Calculated properties

Calculations on Gd2MgO4 (space group Pnma) with r2SCAN, with HSE06's ε∞ yield a highest Γ-point phonon frequency including LO–TO splitting of 703 cm-1.

With AMSET without the carriers' screening of phonons (r2SCAN's bands fitted to HSE06's, with spin-orbit coupling), we obtain for orthorhombic MgGaO(BO3) (space group Pnma) a Fröhlich scattering fraction for electrons in the impurity-free crystal at 900 K of 98 %, an n-type power factor anisotropy at 900 K (AMSET, best-axis peak over worst-axis value at the same doping) of 1.6, an AMSET-calculated best-axis power factor (PF) at 900 K, maximized over electron concentration of 2.5 μW/(cm K²), a σ (AMSET, ne = 10¹⁹ cm⁻³, T = 900 K) of 11 S/cm and an AMSET carrier mobility at an n-type doping level of 10¹⁹ cm⁻³ and T = 900 K of 7 cm² V⁻¹ s⁻¹.

With r2SCAN meta-GGA, we obtain for rhombohedral Y8C3O (space group R-3m) a λ × mean-squared phonon energy from r2SCAN (SOC correction included, if any) of 235 meV² and an ω_log (r2SCAN, with any SOC correction) of 21.3 meV.

Calculations on Y3Zr2N4 (space group P-3m1) with rev-vdW-DF2 yield a volume of 15.1 Å³ per atom.

In experiments on ZnTa2O6 (Pbcn), the band gap is 4.36 eV. With HSE06 hybrid DFT, we obtain for ZnTa2O6 (space group P42/mnm) a calculated Eg^dir of 4.51 eV.

Calculations on tetragonal ScNb4C4 (space group I4/m) with r2SCAN meta-GGA yield a 300 K resistivity of 8-nm-wide square nanowires from r2SCAN, corrected for spin-orbit interaction where applicable of 15.8 micro-ohm cm, a Drude momentum relaxation time of electrons at 300 K in r2SCAN, with any spin-orbit coupling correction included of 21.4 fs, a Ziman resistivity ρe-ph at T = 77 K (r²SCAN plus SOC correction, if any) of 1.16 micro-ohm cm, a plasma frequency ωp (r²SCAN, with any spin-orbit correction) of 3.92 eV, a (1/ρ)(dρ/dT) of the phonon-limited resistivity at 300 K in r2SCAN with any SOC correction of 0.456 % per K and a resistivity anisotropy ρ_max/ρ_min of 2.37.

With r2SCAN meta-GGA, we obtain for orthorhombic La3IrO7 (space group Cmcm) a maximum magnetic moment on an individual atom of 0.82 μ_B, a net magnetization of 0.00 T and an energy gain of the FM state over the most stable alternative spin configuration of -20 meV per magnetic atom.

Calculations on monoclinic ZrTiC (space group C2/m) with r2SCAN meta-GGA yield a width of the photon-energy range with indefinite permittivity of 0.00 eV, a CIE 1976 a,b chroma of 6, a perceptual lightness L* of 71, a CIELAB a* of 2, a CIE b* of 5 and a plasma energy (minimum over polarisation directions) of 2.51 eV.

With r2SCAN+rVV10, we obtain for the orthorhombic Li5PSe4Cl2(102) surface (space group Amm2) a surface energy of 0.38 J/m2.

Calculations on the (201) surface of Sc3TaN4 (space group Cmmm) with r2SCAN meta-GGA yield an E_vac − EF of 2.12 eV.

With r2SCAN with the gap of HSE06, with independent particles, we obtain for rhombohedral CaTi(BO3)2 (space group R-3) a k_film(532 nm) of 0.00 and a thin-film refractive index (n) at λ = 532 nm of 1.93.

Calculations on orthorhombic PbCr2TeO8 (space group Cmmm) with r2SCAN+U yield a ρ_calc of 6.97 g/cm³ and a ΔE vs. competing phases of 93 meV/atom.

With HSE06 hybrid DFT, we obtain for TiSiO4 (space group I41/amd) (temperature: 300) a lattice thermal conductivity along the most conductive direction at 300 K from the Boltzmann transport equation with HSE06 of 8.37 W/m-K, an average isotopically pure lattice thermal conductivity at 300 K (BTE, HSE06) of 7.94 W/m-K, a four-phonon scattering fraction for heat-carrying phonons at 300 K (BTE, HSE06) of 9.5 %, a phonon MFP at 50% of cumulative κL at 300 K from the HSE06 Boltzmann transport equation of 9.2 nm, a κ_lat (a axis, 300 K, HSE06 BTE) of 8.37 W/m-K and a bb component of the lattice thermal conductivity tensor at 300 K (BTE with HSE06 force constants) of 8.37 W/m-K.

Calculations on the monoclinic BaCaCoN2(11-2) surface (space group C2/m) with r2SCAN meta-GGA yield a surface energy of 0.69 J/m2.

Calculations on tetragonal AgHg2GaS4 (space group I-42m) with vdW-DF-cx yield a ΔEf of -0.31 eV atom⁻¹.

With an optimally tuned hybrid (PBE-based, with a spin-orbit correction), we obtain for orthorhombic Ag3CuCl4 (space group Pmn21) a min. direct gap minus Eg (optimally tuned hybrid DFT) of 0.00 eV.

Calculations on tetragonal AgZn2InTe4 (space group I-42m) with r2SCAN with independent particles and HSE06's gap, where absorption reaches 1 per μm yield a photon energy at which the absorption coefficient reaches 1 μm⁻¹ of 1.73 eV.

Calculations on Ti3W2 (space group P42/mnm) with r2SCAN+rVV10 yield a calculated E_gap of 0.00 eV.

Calculations on tetragonal MgHf3N4 (space group I4/mmm) with r2SCAN meta-GGA yield a magnetic moment of 0.00 Bohr magnetons per atom.

With r2SCAN meta-GGA, we obtain for monoclinic TiNb4C4 (space group C2/m) a magnetic moment of 0.00 Bohr magnetons per atom.

Calculations on the rhombohedral Ra3CdO4(0001) surface (space group R-3c) with r2SCAN meta-GGA yield a surface energy of 0.38 J/m2.

Experimentally, Pb5Sb8S17 (C2/c) has a band gap of 1.53 eV (powder, diffuse reflectance absorption edge). Calculations on Pb5Sb8S17 (space group C2/c) with HSE06 hybrid DFT yield a calculated E_gap of 2.00 eV.

Calculations on cubic Hg3BeTe4 (space group P-43m) with r2SCAN meta-GGA yield an incompressibility of 44 GPa.

Calculations on monoclinic Ag2ZnSiSe3S (space group Cm) with AMSET without the carriers' screening of phonons (r2SCAN's bands fitted to HSE06's, with spin-orbit coupling) yield a Fröhlich scattering fraction for electrons in the impurity-free crystal at 900 K of 93 %, an n-type power factor anisotropy at 900 K (AMSET, best-axis peak over worst-axis value at the same doping) of 1.2, an AMSET-calculated best-axis power factor (PF) at 900 K, maximized over electron concentration of 5.8 μW/(cm K²), a σ (AMSET, ne = 10¹⁹ cm⁻³, T = 900 K) of 90 S/cm and an AMSET carrier mobility at an n-type doping level of 10¹⁹ cm⁻³ and T = 900 K of 56 cm² V⁻¹ s⁻¹.